Simulation summary

1. tetragonal CsCuSnN<sub>2</sub> [No. 115]: PET-MAD-S 1.6 (machine-learned potential) V/N 19.9 Å^3/atom
2. tetragonal ordered Ba<sub>0.75</sub>Sr<sub>0.25</sub>Zr<sub>0.5</sub>Hf<sub>0.5</sub>O<sub>3</sub> [No. 107]: GGA-PBE (remark: doubtful) m<sub>h</sub>* (harmonic average over directions) 1.204 m_0
3. monoclinic ordered Ba<sub>0.25</sub>Ca<sub>0.75</sub>O [No. 12], -1.5% biaxial strain in the (010) plane: PET-OMat-S (machine-learned potential) V/N 15.9 Å^3/atom
4. rhombohedral KYS<sub>2</sub> [No. 166]: HSE06@PBE theoretical band gap 3.45 eV; vs experiment: KYS2 (R-3m): band gap = 4.01 eV (doped, band edge in photoluminescence excitation)
5. A15 Nb3Ge [Pm-3n]: rev-vdW-DF2 (remark: doubtful: it includes the strain energy of another functional's geometry) formation energy per atom -0.29 eV/atom
6. C14 Laves phase TiFe<sub>2</sub>, -1.5% biaxial strain in the (0001) plane: LAK (remark: doubtful) magnetic moment per atom 1.12 Bohr magnetons per atom
7. orthorhombic Li<sub>8</sub>PbGeO<sub>8</sub> [No. 38]: SevenNet-0 (machine-learned potential) incompressibility 67 GPa
8. rhombohedral ReAu<sub>2</sub>Cl<sub>6</sub> [No. 148]: DFT-LDA (remark: not the ground state; doubtful) formation energy per atom -0.61 eV/atom